Computed values

* Sc3InN4 (No. 65), point defect Ge_N (next to 2 In and 4 Sc), 1/16 substitution: LDA theoretical energy of the lowest unoccupied state relative to the highest occupied state 0.000 eV
* MnAlO3 (No. 2), point defect Zn_Mn, 1/6 substitution: HSE06 theoretical energy of the lowest unoccupied state relative to the highest occupied state 1.954 eV, total magnetic moment per cell 3 μ_B, largest local magnetic moment (spin contribution) 3.320 μ_B
* WTiSi2 (Pmm2), neutral W vacancy, 32-atom cell: r2SCAN N(E) within ~0.4 eV of EF 0.468 states/eV per atom
* tetragonal silver indium disulfide, (110) surface plane, thickness t = 4.1 Å: PBEsol γ_surf 0.36 J m⁻²
* HfPt2Se6 (No. 164), point defect O_i^0, 36-atom supercell, referenced to the pure elements: MACE-MPA-0 (machine-learned potential) (remark: doubtful: it includes the strain energy of another functional's geometry) formation energy E_f -0.93 eV
* copper germanium selenide (No. 9): PBE average volume per atom 22.3 Å3/atom [observed: volume = 21.48 Å³/atom (293 K, diffraction)]
* Janus SnSSe, 2D form, 3-layer: r2SCAN+rVV10 theoretical min. direct gap 1.323 eV
* CeSiO4 (I41/amd): PBE ΔEf -3.11 eV atom⁻¹ [observed: formation enthalpy = -1972 kJ/mol (powder, 298 K, oxide melt solution calorimetry)]